Simulation summary

With r2SCAN, we obtain for RbCu<sub>2</sub>TaS<sub>4</sub> (Ama2) a volume of 24.4 Å³ per atom.

Calculations on Sc<sub>2</sub>TeS<sub>2</sub> (Immm) with r2SCAN yield a volume of 25.2 Å³ per atom.

Calculations on Tl<sub>3</sub>OBr (Pnma) (ISPIN = 1) with r2SCAN+rVV10 yield a volume of 28.2 Å³ per atom.

With r2SCAN, we obtain for EuPt3B (P4mm) a volume of 16.2 Å³ per atom.

Calculations on thallium indium disulfide (TlInS<sub>2</sub>) (Fd-3m) with r2SCAN+rVV10 yield a volume of 23.5 Å³ per atom. In the lab, TlInS2 (P63/mmc) shows a volume of 23.63 Å³/atom (diffraction).

Calculations on Al<sub>2</sub>SnS<sub>4</sub> (I422) with r2SCAN yield a volume of 22.6 Å³ per atom.

With r2SCAN+rVV10, we obtain for TiSnTe (P4/nmm) a volume of 22.3 Å³ per atom.

With PBE, we obtain for RbBi<sub>2</sub>F<sub>7</sub> (Cmm2) a volume of 19.5 Å³ per atom.